Computed values

PET-OMat-S (machine-learned potential) run on CuV3Ta2 (R-3m) finished: lowest Γ-point phonon frequency excluding acoustic modes (imaginary reported as negative) = 128.5 1/cm
LAK run on Rh2MoW (I4/mmm) finished: enthalpy of formation = -0.1 eV atom⁻¹
PET-MAD-S 1.6+D3(BJ) (machine-learned potential) run on Br (R-3m) finished: lowest Γ-point phonon frequency excluding acoustic modes (imaginary reported as negative) = -27.37 1/cm
r²SCAN run on ZnCu2Br4 (P-42m) finished: computed E_g = 1.5 eV
PBEsol run on Au2YGe2 (I4/mmm), in the unit cell of YPd2Ge2 finished: density of states N(E) averaged over approximately E_F ± 0.2 eV = 0.236 states/eV per atom
DD-r2SCANH run on ThSe2Cl2 (C2/m), (001)-plane biaxial strain: -3% finished: computed smallest valence-to-conduction band gap at the same k-point = 2.835 eV
optB88-vdW run on copper monotelluride (R3m) finished: density of states N(E) averaged over approximately E_F ± 0.2 eV = 0.669 states/eV per atom
HSE06 run on Ga3BNSb3 (Cm) finished: atomic volume = 22 A^3/atom
AM05 run on Ca3Ba2Ge (R-3m) finished: enthalpy of formation = -0.1 eV atom⁻¹
PBEsol run on Ga2Cd2Sr (I4/mmm) finished: density of states N(E) averaged over approximately E_F ± 0.2 eV = 0.364 states/eV per atom, free-carrier plasma energy averaged over all directions = 5.634 eV, basal-plane Drude plasma energy ħω_p = 5.071 eV, Drude plasma energy ħω_p along the c axis = 6.617 eV, (ρλ)_avg over directions = 14.70 10⁻¹⁶ Ω m², ρ_0λ within the basal plane = 17.36 10⁻¹⁶ Ω m²
LDA run on CoLaH6 (R-3m), (0001)-plane biaxial strain: -1.5% (remark: without LO-TO splitting) finished: ω_max(Γ) = 1962 1/cm
r²SCAN run on Rb2ThBr2I4 (C2/m), on the lattice of Cs2ThBr2I4 finished: average high-frequency dielectric constant = 3.154, polarization-averaged long-wavelength refractive index = 1.776
rev-vdW-DF2 run on Li2TeS (Cm) finished: atomic volume = 23 A^3/atom
AM05 run on AlIn4N5 (R3m) finished: atomic volume = 14 A^3/atom
PBE0 run on Ga2Al3As5 (Imm2) finished: computed smallest valence-to-conduction band gap at the same k-point = 2.747 eV
PBEsol run on Al7AgLa2 (P-4m2) finished: lowest Γ-point phonon frequency excluding acoustic modes (imaginary reported as negative) = 53.93 1/cm, phonon-induced electrical resistivity parallel to the basal plane at 300 K = 38.91 uOhm cm, phonon-limited resistivity along the c axis at 300 K = 50.52 uOhm cm, electron-phonon coupling parameter = 0.262, electron mean free path (EMFP) at 300 K = 8.524 nm
PBEsol run on CaInLiS3 (C2/m) finished: lowest Γ-point phonon frequency excluding acoustic modes (imaginary reported as negative) = 72.28 1/cm, average high-frequency dielectric constant = 6.882, polarization-averaged long-wavelength refractive index = 2.623
EV93 run on orthorhombic cadmium diphosphide finished: computed smallest valence-to-conduction band gap at the same k-point = 2.040 eV; vs experiment: CdP2 (P43212): band gap 2.02 eV (single crystal, 293 K)
r²SCAN run on YNi4Ge (Cmmm) finished: density of states N(E) averaged over approximately E_F ± 0.4 eV = 0.650 states/eV per atom, highest Gamma-point phonon wavenumber of the calculated cell = 311.6 1/cm
r²SCAN run on Zn4SeTe3 (R-3m) finished: enthalpy of formation = -0.3 eV atom⁻¹
PBE0 run on Ga3Al2P3Sb2 (Imm2), -1% biaxial strain in the (001) plane finished: computed smallest valence-to-conduction band gap at the same k-point = 1.749 eV
SevenNet-0 (machine-learned potential) run on PtRuMoNb (Ama2) finished: atomic volume = 16 A^3/atom
PBEsol run on W5TiTa4 (P4/mmm) finished: c33 = 353.4 GPa, c44 = 67.90 GPa, ν_H = 0.366, polycrystalline P-wave velocity = 4.506 km/s, v_t (polycrystal) = 2.070 km/s, θ_D from the mean sound velocity = 273.8 K
PBEsol run on Ru2N (P63/mmc) finished: enthalpy of formation = 0.3 eV atom⁻¹
rev-vdW-DF2 run on ZrHf3S8 (P-3m1) (remark: doubtful: it includes the strain energy of another functional's geometry) finished: enthalpy of formation = -1.7 eV atom⁻¹
r²SCAN run on Al4NP2As (P-4m2) finished: theoretical density = 3.003 g/cm^3, average nearest-neighbor distance = 2.232 Å, a-axis length = 3.733 Å, c-axis length = 10.27 Å, average nearest-neighbor distance at the 4-coordinate As site = 2.400 Å
HSE06 run on LaScSbTe (R3m) (remark: without LO-TO splitting) finished: ω_max(Γ) = 198 1/cm
PET-OMat-S (machine-learned potential) run on In3PAsSb (Cm) finished: atomic volume = 31 A^3/atom
r²SCAN run on Hf2N2S (P63/mmc) (remark: without LO-TO splitting) finished: ω_max(Γ) = 651 1/cm
WC run on Bi2Ni (C2/m), at 1 gigapascals finished: density of states N(E) averaged over approximately E_F ± 0.2 eV = 0.452 states/eV per atom
PBEsol+DMFT run on VCoSi (F-43m), +0.8% biaxial strain in the (001) plane finished: largest persistent d-electron local moment in the paramagnet = 0.079 μ_B, instantaneous d-shell moment (maximum over sites) = 1.831 μ_B
PBEsol run on hcp aluminum, -0.8% axial strain in the [0001] direction finished: lowest Γ-point phonon frequency excluding acoustic modes (imaginary reported as negative) = 151.6 1/cm